Calculated properties

Compound & Symmetry & System & Functional & Theoretical VBM–CBM gap [eV] & lab value \\
\hline
bracewellite (CrO(OH)) & - & - & r²SCAN+rVV10 & 2.66 & CrO(OH) (phase not stated): optical gap = 3.0 eV (n-type inner layer of passive film on Cr, pH 8.5 buffer, photocurrent spectroscopy) \\
BaAg2ZrS4 & I222 & - & HSE & 1.74 & - \\
TaSi2PN6 & P-1 & - & HSE & 2.75 & - \\
Mo9P & Cmcm & - & GGA-PBE & 0.00 & - \\
Li5Fe3Al2O10 & Pm & - & r²SCAN+U & 3.64 & - \\
TlIF6 & R-3m & - & DD-r²SCANH with spin-orbit coupling & 5.77 & - \\
CuInI4 & I-4 & - & GGA-PBE & 1.36 & - \\
NaFe(TeO3)(OH)2 & Ima2 & - & r²SCAN+U & 2.37 & - \\
zircon-type ScAsO4 & I41/amd & - & HSE & 5.99 & - \\
K3CrH5 & P4/mmm & - & r²SCAN & 1.62 & - \\
KCuSc2S4 & Cmcm & - & HSE & 1.63 & - \\
NaCu3O2 & Ibam & - & HSE & 2.31 & - \\
Ra2BiI & Amm2 & - & r²SCAN+rVV10 & 0.00 & - \\
InAlP2 & I-42d & - & HSE & 2.35 & Al0.5In0.5P (alloy, F-43m): smallest direct gap = 2.61 eV (film, 6e+17 carriers per cm³, p-type cladding layer in laser structure, photoreflectance) \\
CaMg2N2 & P-3m1 & start: r²SCAN & GW (G0W0@r²SCAN) & 3.82 & band gap = 3.25 eV (powder, optical reflectance) \\
LuC & Pm-3m & - & r²SCAN & 0.00 & - \\
Cs2RbK3Sb2 & P-4m2 & - & HSE & 1.55 & - \\
KFePdF6 & Pmma & - & HSE & 2.96 & - \\
Sr3CuFe2O8 & P4/mmm & - & r²SCAN & 0.00 & - \\
Ga6P7H3 & P1 & - & r²SCAN & 1.05 & - \\
LiRuF6 & R-3 & - & HSE & 3.60 & - \\
CaMnSi & P4/nmm & - & r²SCAN+rVV10 & 0.09 & - \\
Mn3CoSb2Te2 & P2/m & - & r²SCAN+rVV10 & 0.00 & - \\
BC4N & P3m1 & - & r²SCANh & 3.98 & - \\